At the PBEsol level, Ca2Cd2SbAsI2 (Fmm2) (+1.2% shear strain between [001] and [100]) shows a calculated smallest direct gap of 1.463 eV. According to PBE0, BAlN2 (P3m1) has a calculated smallest direct gap of 7.501 eV. At the PBE+D3(BJ) level, ordered W0.75Mo0.25S2 (Pmm2) (ε_biax = -1.5% in the (010) plane) shows a calculated smallest direct gap of 1.315 eV. In the lab, W0.75Mo0.25S2 (alloy, P63/mmc) shows an optical gap of 1.9 eV (1 layer, reflectance contrast at room temperature). At the r2SCAN level, PbTiCSe (R3m) shows a calculated smallest direct gap of 0.942 eV. At the WC level, Cs4WSeO6 (P3) shows a calculated smallest direct gap of 2.310 eV. According to HSE06@PBE, ZrS2 (P2_1/c) has a calculated smallest direct gap of 1.991 eV. At the r2SCAN+D3(BJ) level, cubic SrTiO3 (Pm-3m) (ε_biax = +4.5% in the (001) plane) shows a calculated smallest direct gap of 2.438 eV. Experiment gives unstrained SrTiO3 (cubic perovskite, Pm-3m) a smallest direct gap of 3.77 eV (single crystal, 300 K, spectroscopic ellipsometry). At the GLLB-SC level, GeTe (P6_3/mmc) (in the SnTe lattice) shows a calculated smallest direct gap of 1.364 eV. According to HSE06@PBE, ordered Hf0.25Zr0.75O2 (Amm2) (+0.5% [100] uniaxial strain) has a calculated smallest direct gap of 6.246 eV. At the HSE06@PBE level, 2H-WTe2 (P63/mmc) shows a calculated smallest direct gap of 1.439 eV. At the PBE level, a sheet of CdF2 shows a calculated smallest direct gap of 3.826 eV. At the PBE level, Li2NbBiO6 (R-3) (ε_biax = +4.5% in the (0001) plane) shows a calculated smallest direct gap of 1.086 eV.